Calculated properties

Formula	Space group	Case	Functional	Volume [Å³/atom]	measured
PdSi	Cmcm	-	r2SCAN meta-GGA	15.4	PdSi (Pnma): volume 14.65 Å³/atom (diffraction)
TlZr2	#139	-	optB88-vdW	22.9	-
TaYSb	#129	-	vdW-DF3-opt1	22.7	-
CdGePSb	I212121	-	r2SCAN meta-GGA	26.7	-
LaYCoNiSe6	R3	-	r2SCAN meta-GGA	20.8	-
RhPdBi4	#10	-	HSEsol	23.5	-
AlZn2LiSe4	#82	-	r²SCAN+D3(BJ)	22.3	-
Ca3Al	Pm-3m	-	DFT (PBEsol)	30.7	-
Au2RbK2CsP2	#6	(001) plane strained biaxially by +1%	DFT (PBEsol)	30.0	-
Ga2AlBaSi	#107	-	r2SCAN meta-GGA	22.3	-
Au2Mg2Ba	#139	-	PET-MAD-S 1.6 (machine-learned potential)	25.2	-
AlInAg2Se4	#82	-	r²SCAN+D4	26.0	-